DFT results

Within PBEsol, orthorhombic Al$_{2}$Si$_{2}$Sr$_{3}$ (Immm, no. 71) is found to have a volume of 27.0 Å³/atom. In the lab, Al2Si2Sr3 (Immm) shows a volume of 26.64 Å³/atom (diffraction).

Within TM, the neutral point defect V$_\text{Ge}$ (site 5 of 5) in tetragonal Ge$_{4}$Si$_{3}$ (I-4m2, no. 119) (70-atom supercell, Si-rich conditions) (remark: doubtful: it includes the strain energy of another functional's geometry) is found to have a formation energy of 2.63 eV.

The (100) face of tetragonal Ge$_{2}$La$_{2}$OY$_{2}$ (I4/mmm, no. 139) (t$_{film}$ = 11.3 Å) was studied in PBEsol, where its density of states within about 0.2 eV of the Fermi level equals 0.984 states/eV per atom.

The neutral point defect Se$_\text{i}$ in trigonal Al$_{2}$Ca$_{2}$Se$_{5}$ (P-3m1, no. 164) (36-atom supercell) was studied in LDA, where its calculated widest gap near the Fermi level equals 0.697 eV and its calculated gap between filled and empty levels equals 0.697 eV.